First-principles data

orthorhombic W6Ti [Fmmm, orthorhombic] / PBEsol / formation energy per atom: -0.03 eV/atom
monoclinic HfWO4 [P2/c, monoclinic] / r2SCAN (remark: doubtful: it includes the strain energy of another functional's geometry) / formation energy per atom: -2.81 eV/atom
monoclinic ordered Mg0.5Zn0.5O [Cm, monoclinic], (001) plane strained biaxially by +3% / PBEsol / d_max from O to its first coordination shell: 2.012 angstrom / (001) out-of-plane strain: -3.386 %
cubic InK3Cl6 [Fm-3m, cubic] / PET-MAD-S 1.6 (machine-learned potential) / average volume per atom: 31.7 Å3/atom; vs experiment: InK3Cl6 (P21/c): volume = 27.65 Å³/atom (295 K, diffraction)
tetragonal CdIn2F4 [I4/mmm, tetragonal] / PBEsol / harmonic average of the effective mass of holes over crystal directions: 2.452 mₑ
C54 titanium disilicide [Fddd, orthorhombic] / LDA / cell parameter a: 4.733 angstrom / unit cell dimension b: 8.136 angstrom / unit-cell parameter c: 8.456 angstrom / mass per unit volume: 4.244 g/cm3 / average nearest-neighbor distance: 2.511 angstrom / shortest bond length from Ti to its first coordination sphere: 2.521 angstrom; vs experiment: a = 4.8, b = 8.27, c = 8.55 Å (quoted from Rosenkranz and Frommeyer, on the paper's own axes), density = 4.07 g/cm³
InGa2N3 [Cm], -1% uniaxial strain along [010] / GFN1-xTB (tight binding) / average volume per atom: 14.1 Å3/atom
orthorhombic tantalum(V) oxide [Cmmm, orthorhombic], initial space group P2/m / HSEsol / computed band gap E_g: 3.48 eV; vs experiment: Ta2O5 (phase not stated): band gap = 3.9 eV